vdW-DF-cx predicts that SrSeO$_4$ (#141) has a computed minimum vertical band gap of 3.912 eV.
r2SCAN meta-GGA predicts that wolframite-type NiWO$_4$ (+1.5% biaxial (010) strain at constant perpendicular cell length) (remark: not the ground state; without LO-TO splitting) has a top zone-centre optical mode of 858 cm⁻¹. Experiment gives unstrained NiWO4 (wolframite, monoclinic P2/c) a highest zone-centre phonon of 890 cm⁻¹ (powder, Raman spectroscopy).
DFT (PBEsol) predicts that LuScCu$_2$O$_2$Te$_2$ (#99) (remark: doubtful) has a long-wavelength index of refraction (isotropic average) of 3.415.
OFR2 predicts that W2NiAl3 (R-3m) has a near-Fermi-level density of states (DOS, window half-width ≈ 0.2 eV) of 0.412 states/eV per atom.
PET-OMat-S (machine-learned potential) predicts that InGaZnO$_4$ (#160) (+1.5% strain along the [1$\bar{1}$00] axis, no transverse cell relaxation) has an E$_{strained}$ − E$_{unstrained}$ of 1.917 meV atom⁻¹ and a uniaxial stress σ (positive in tension) of 3.338 GPa.
AM05 predicts that MgRuCoSi (F-43m) (on the lattice of MgRuRhSi) has a total magnetic moment per atom of 0.0 μB per atom.
WC predicts that Ga3PSb2 (I-4m2) (at 0.5 GPa) (remark: doubtful: the gap is so narrow that the bands may be crossed or inverted) has a computed minimum vertical band gap of 0.141 eV.
DFT-LDA predicts that HfCu (#129) (cell parameters taken from HfPd) has a near-Fermi-level density of states (DOS, window half-width ≈ 0.2 eV) of 0.577 states/eV per atom and a Fermi velocity averaged over the Fermi surface of 4.400 10⁵ m/s.
r2SCAN meta-GGA gives YCrF6 (R-3) (-1.5% biaxial strain in the (0001) plane) an atomic volume of 16 Å3/atom.
r2SCAN meta-GGA predicts that In$_2$GaAl$_3$Sb$_6$ (#115) (remark: doubtful) has an electron effective mass m* of 0.13 m_0.
CAM-B3LYP predicts that chalcopyrite-type CuPN$_2$ (-1.6% biaxial strain parallel to (110)) has a computed minimum vertical band gap of 6.933 eV.
r2SCAN meta-GGA gives Ba$_2$OTe (#129) an atomic volume of 32 Å3/atom. When it is measured, the volume is 31.49 Å³/atom (200 K, diffraction).
BEEF-vdW predicts that α′-Ag$_3$In (+1% strain along the [111] axis, no transverse cell relaxation) has a lowest q = 0 optical phonon frequency ν$_{opt}$ (minus sign if imaginary) of 80.68 cm⁻¹.
AM05 predicts that Ca2Pd3Au (R-3m) has a near-Fermi-level density of states (DOS, window half-width ≈ 0.2 eV) of 0.461 states/eV per atom.
DFT (PBEsol) gives RbK₂H₂F (I4/mmm) (-0.75% biaxial strain in the (001) plane) an atomic volume of 22 Å3/atom.
DFT (PBEsol) predicts that CdHgZn$_2$Te$_4$ (#8) has a formation energy per atom of -0.3 eV atom⁻¹.
r2SCAN meta-GGA gives Y$_4$Te$_3$S$_4$ (#12) ([100], [010] shear strain component = +2.4%) a computed minimum vertical band gap of 1.750 eV.
PBEsol+U gives MgZnGeSiP$_4$ (#82) a directional harmonic mean hole mass ⟨1/m$_h$*⟩⁻¹ of 0.367 m_0 and an enthalpy of mixing ΔH$_{mix}$ from the I$\bar{4}$ end members Zn$_2$GeSiP$_4$ and Mg$_2$GeSiP$_4$ of 18.12 meV atom⁻¹.
r2SCAN meta-GGA predicts that MgTl2Se4 (P-42m) has an atomic volume of 30 Å3/atom.
r2SCAN meta-GGA gives Nb$_2$Ni$_3$ (#71) (cell parameters taken from Nb$_2$Pt$_3$) (remark: without LO-TO splitting) a top zone-centre optical mode of 156 cm⁻¹.
GLLB-SC predicts that Mo$_4$SeTe$_7$ (#8) has a computed energy band gap of 1.1 eV.
DFT-LDA gives Y4HfZrZn6 (C2/m) an atomic volume of 19 Å3/atom.
DFT (PBEsol) predicts that RaPdCl6 (R-3m) has a C$_{13}$ of 18.57 GPa, a C$_{33}$ of 69.39 GPa, a C$_{44}$ of 12.20 GPa, a Voigt-Reuss-Hill Poisson ratio ν$_{VRH}$ of 0.313, a longitudinal sound speed in the polycrystalline material of 2.933 km s⁻¹ and a polycrystalline shear wave velocity of 1.531 km s⁻¹.
HSE06 hybrid DFT predicts that YScCu$_2$Ga$_2$ (#164) (under an applied pressure of 6 GPa) has a computed energy band gap of 0.0 eV.
HSE06 hybrid DFT predicts that Cs$_2$ScBiTe$_4$ (#10) has an electron effective mass m* of 0.27 m_0.
TPSS predicts that AlB5N6 (P3m1) (at 10 GPa) has a computed energy band gap of 3.2 eV.
r²SCAN+rVV10 gives LaAu (Cmcm) an atomic volume of 27 Å3/atom.
PET-MAD-S 1.6 (machine-learned potential) gives BaAuGa$_3$ (#107) (remark: without LO-TO splitting) a top zone-centre optical mode of 174 cm⁻¹.
DFT (PBEsol) predicts that BaSrH$_3$I (#12) has a lowest q = 0 optical phonon frequency ν$_{opt}$ (minus sign if imaginary) of 53.75 cm⁻¹, an ε$_∞$ (isotropic average) of 4.896 and a long-wavelength index of refraction (isotropic average) of 2.213.
DFT (PBEsol) gives RbKAuSb (#11) (cell parameters taken from RbKAuAs) (remark: without LO-TO splitting) a top zone-centre optical mode of 198 cm⁻¹.
DFT-LDA predicts that Ti6Al2C (P-62m) has a computed energy band gap of 0.0 eV.
r²SCAN+D3(BJ) predicts that BiHBr$_2$ (#194) has an atomic volume of 24 Å3/atom.